First-principles data

tetragonal BaAl2Te4 (100) surface [I422], slab thickness = 8.5 Å
functional: rev-vdW-DF2
IP: 5.50 eV

α-cristobalite silica (001) surface [P4_12_12], slab thickness = 7.1 Å
functional: HSE06@PBE
IP: 9.54 eV
experiment: SiO2 (amorphous): ionisation energy 9.4 eV

β-silicon nitride (0001) surface [P6_3/m], slab thickness = 5.8 Å
functional: PBEsol+D3(BJ)
IP: 6.07 eV

rutile SnO2 [P42/mnm], (001) surface, 6.4 Å film
functional: revTPSS
IP: 6.92 eV
experiment: SnO2 (P42/mnm): ionisation energy 7.9 eV (valence band maximum relative to vacuum)

brucite MgH2O2 [P-3m1], nanosheet, 2-layer slab
functional: DFT-LDA
IP: 4.58 eV

orthorhombic germanium selenide, nanosheet, 2-layer slab
functional: rev-vdW-DF2
IP: 4.70 eV
experiment: GeSe (orthorhombic (GeS-type, Pnma)): ionisation energy 5.47 eV (photoemission)

2H-SiC [P63mc], (10-10) surface, 13.4 Å film, hydrogen-capped
functional: GGA-PBE
IP: 4.93 eV

trigonal ordered MgS0.5Se0.5 (11-20) surface [P3m1], slab thickness = 4.1 Å
functional: GGA-PBE
IP: 6.47 eV

Na2PS3 [C2/m], (110) surface, 16.7 Å film
functional: GGA-PBE
IP: 4.98 eV

rhombohedral Bi2Se3 [R-3m], sheet, 2 layers
functional: r²SCAN
IP: 5.76 eV

orthorhombic ordered Cd0.8Zn0.2Te (100) surface [Imm2], slab thickness = 6.9 Å
functional: DFT-LDA
IP: 5.41 eV

tetragonal Sr2TiSnO6 (100) surface [P4/mbm], slab thickness = 5.7 Å
functional: optB88-vdW
IP: 5.42 eV

trigonal ZrSiC2 (11-20) surface [P3m1], slab thickness = 6.6 Å
functional: GGA-PBE
remark: doubtful: the cells may differ in a second way, such as a distortion that only some of them made, so their differences needn't come from the stated change
IP: 3.66 eV

MoW3P4Br4, sheet
functional: GGA-PBE
remark: doubtful
IP: 3.28 eV

tetragonal ordered In0.5Al0.5N (110) surface [I-42d], slab thickness = 9.9 Å
functional: BLYP
IP: 5.06 eV

monoclinic ordered In0.4Ga0.6As (100) surface [C2], slab thickness = 9.2 Å
functional: GGA-PBE
IP: 4.62 eV

CdHgSTe [R3m], (11-20) surface, 6.6 Å film
functional: DFT-LDA
IP: 5.56 eV

rhombohedral GaBNSb (11-20) surface [R3m], slab thickness = 3.5 Å
functional: DFT-LDA
IP: 5.06 eV

orthorhombic HInO2 (100) surface [Pmn2_1], slab thickness = 4.9 Å
functional: GGA-PBEsol
IP: 6.11 eV

InSb (indium antimonide), (10-10)-cut slab, approximately 12 Å thick, with Bi on the outermost Sb sites
functional: HSEsol
IP: 4.46 eV

monoclinic ScCu2AlO4 (010) surface [C2/m], slab thickness = 6.1 Å
functional: DFT-LDA
IP: 4.90 eV

monoclinic ordered Ga0.5Al0.5As (010) surface [Cm], slab thickness = 10.0 Å
functional: GGA-PBEsol
IP: 5.31 eV

cubic CoSbS (cobalt antimony sulfide) [P2_13], (001) surface plane, slab thickness = 8.6 Å
functional: GGA-PBEsol
IP: 4.76 eV

ordered Sn0.5Ge0.5Se2, nanosheet
functional: HSE
IP: 6.34 eV

monoclinic ordered Mg0.25Zn0.75O (010) surface [Cm], slab thickness = 8.1 Å
functional: GGA-PBEsol
IP: 5.90 eV

trigonal InGaAlAs3 (11-20) surface [P3m1], slab thickness = 8.2 Å
functional: HSE
IP: 5.51 eV

ordered W0.5Mo0.5Se2, nanosheet
functional: HSEsol
remark: doubtful: the step to a band edge, which was taken from another method's bands, may not hold here
IP: 5.43 eV

MoSTe, nanosheet
functional: r²SCAN
remark: doubtful
IP: 4.51 eV

In2SeS [R3m], sheet, 4 layers
functional: PBE+D3(BJ)
remark: doubtful
IP: 5.28 eV

rhombohedral Sb2SeTe2 [R3m], nanosheet, layer count 1
functional: DFT-LDA
remark: doubtful
IP: 5.68 eV

rhombohedral SnSb2Te4 [R-3m], nanosheet, layer count 1
functional: r2SCAN+rVV10
IP: 4.98 eV

YLuCl6, S-for-Cl substitution (S_Cl) in a sheet, 1/24 substitution
functional: GGA-PBEsol
IP: 7.37 eV